DFT results

DFT (PBEsol) run on Cd3MgSn2O8 (Pm), -1% biaxial strain in the (100) plane finished: volume = 12.1 Å³/atom
LAK run on Pt3NiSi4 (Pm), +2% biaxial strain in the (010) plane, other dimensions held finished: density of states within about 0.2 eV of the Fermi level = 0.278 states/eV per atom
PET-OMat-S (machine-learned potential) run on trigonal RhCo4Ni (P3m1), pressurized to 6 GPa finished: volume = 11.2 Å³/atom
DFT-LDA run on SnSSe, atomically thin sheet finished: mean in-plane Young's modulus of the sheet = 67.64 N/m
r2SCAN meta-GGA run on WS2, atomically thin sheet finished: mean in-plane Young's modulus of the sheet = 147.9 N/m
r2SCAN meta-GGA run on GaSnSbS4, atomically thin sheet (remark: doubtful) finished: electron affinity = 4.60 eV
SevenNet-0 (machine-learned potential) run on trigonal PbSi3Ge4 (P3m1) (remark: doubtful: it relaxed to a cell whose proportions differ from the given one's by over 8%) finished: formation energy = 0.11 eV/atom
PET-OMAD-S (machine-learned potential) run on monoclinic Ge11Si (Cm) finished: bulk modulus = 66 GPa
DFT (PBE) run on monoclinic In2Ga3P5 (C2) finished: hole mass (harmonic mean over directions) = 0.165 m_e, shear modulus (Hill average) = 41.68 GPa, Young's modulus (Hill average) = 104.1 GPa, Poisson's ratio (Hill average) = 0.248, Vickers hardness (empirical estimate) = 6.293 GPa
PET-OMat-S (machine-learned potential) run on Sb2Te3, sheet finished: mean in-plane Young's modulus of the sheet = 43.16 N/m
DFT (PBE) run on rhombohedral PbCd3Se2Te2 (R3m) (remark: doubtful) finished: density of states within about 0.2 eV of the Fermi level = 0.147 states/eV per atom
PBE+D3(BJ) run on trigonal Hf3SnSe8 (P-3m1) finished: lattice constant a = 7.536 Å, lattice constant c = 6.061 Å, density = 7.164 g/cm³, mean distance to the nearest neighbour = 2.680 Å, shortest distance from Se to its first shell of neighbours = 2.672 Å, longest distance from Se to its first shell of neighbours = 2.733 Å
WC run on orthorhombic AgInBi (Imm2), -1% strain applied along the [010] axis finished: density of states within about 0.2 eV of the Fermi level = 0.435 states/eV per atom, mean Fermi velocity = 9.203 10⁵ m/s
DFT-LDA run on cinnabar-type HgTe (remark: doubtful: it relaxed to a cell whose proportions differ from the given one's by over 8%) finished: lowest optical phonon at the zone centre (negative if imaginary) = 43.64 cm⁻¹
r2SCAN meta-GGA run on rock salt NaF, pressurized to 2 GPa finished: melting point = 1515 K [experiment: NaF (villiaumite, Fm-3m) at ambient pressure: melting point = 996 °C]
DFT (PBE) run on trigonal InGaAlN3 (P3m1), +0.75% (0001) biaxial strain finished: electron effective mass = 0.15 m_e
DFT-LDA run on ZrMoP2Cl2, atomically thin sheet finished: theoretical band gap = 0.00 eV
AM05 run on Be3La2P4 (P-6m2) (remark: without LO-TO splitting) finished: highest zone-center phonon = 717 cm-1
DFT (PBE) run on monoclinic ZrTi3Si2Ge2 (Pm), pressurized to 16 GPa finished: density of states within about 0.2 eV of the Fermi level = 0.355 states/eV per atom
PET-OMat-S (machine-learned potential) run on monoclinic SnSi2GeO8 (C2), uniaxial [010] strain of +3.6%, laterally clamped (remark: without LO-TO splitting) finished: highest zone-center phonon = 1063 cm-1
DFT (PBEsol) run on orthorhombic BaSi2 (Pnma) finished: formation energy = -0.38 eV/atom [experiment: formation enthalpy = -140 kJ/mol (powder, Knudsen effusion vapour pressures)]
MACE-MPA-0 (machine-learned potential) run on tetragonal Zr2SnHfO8 (I-42m), in the Zr2SnGeO8 lattice finished: elastic constant C11 = 471.3 GPa, elastic constant C12 = 157.9 GPa, elastic constant C13 = 117.4 GPa, elastic constant C33 = 321.0 GPa, elastic constant C44 = 34.20 GPa
DFT (PBE) run on tetragonal LaCuOSe (P4/nmm), -2% (001) biaxial strain finished: theoretical band gap = 1.61 eV [experiment: unstrained LaCuOSe (P4/nmm): band gap = 2.8 eV (powder, diffuse reflectance absorption edge)]
PBE0+D3(BJ) run on monoclinic Y3In2Al2GaN8 (Cm), +2.4% strain applied along the [100] axis finished: theoretical smallest direct gap = 3.162 eV
DFT (PBEsol) run on rhombohedral Sb3Ga2P5 (R3m) finished: formation energy = 0.07 eV/atom
r2SCAN meta-GGA run on wurtzite GaN, +2.4% (0001) biaxial strain finished: volume = 11.9 Å³/atom [experiment: unstrained GaN (P63mc): volume = 11.52 Å³/atom (diffraction)]
SevenNet-0 (machine-learned potential) run on trigonal MnFePtCo9 (P3m1), -2% (0001) biaxial strain finished: volume = 11.1 Å³/atom
DFT (PBEsol) run on beta1-Cu3Al (Fm-3m) finished: density of states within about 0.2 eV of the Fermi level = 0.265 states/eV per atom, mean Fermi velocity = 11.81 10⁵ m/s, energy relative to the Pmmm structure = -28.13 meV/atom
DFT (PBEsol) run on monoclinic GeSiN2O (P2_1), -1.2% (001) biaxial strain (remark: doubtful) finished: hole mass (harmonic mean over directions) = 1.795 m_e
DFT (PBE) run on monoclinic NiAs2 (C2/c), +1% strain applied along the [001] axis finished: lowest optical phonon at the zone centre (negative if imaginary) = -51.09 cm⁻¹
DFT-LDA run on hexagonal Cs2Zn3N2Se (P6/mmm) finished: density = 4.320 g/cm³, mean distance to the nearest neighbour = 2.387 Å, lattice constant a = 6.180 Å, lattice constant c = 6.612 Å, mean distance from the Se site to its 6 nearest neighbours = 3.568 Å
DFT (PBE) run on B1 MgO, -1.5% (111) biaxial strain finished: theoretical band gap = 4.94 eV [experiment: unstrained MgO (Fm-3m): band gap = 7.7 eV (direct, optical)]